Computed values

| crystal | symmetry | method | V/N [Å³ per atom] | measured |
|---|---|---|---|---|
| LaNiC₂ | Amm2, #38 | optB86b-vdW | 13.8 | - |
| antifluorite Na₂Se | Fm-3m, #225 | r2SCAN+rVV10 | 25.6 | volume = 26.31 Å³/atom (diffraction) |
| Ba4Au3Ge20 | Pm-3n | PBE0 | 23.6 | volume = 23.32 Å³/atom (diffraction) |
| 1T-NiTe₂ | P-3m1, #164 | vdW-DF2 | 27.0 | volume = 22.94 Å³/atom (diffraction) |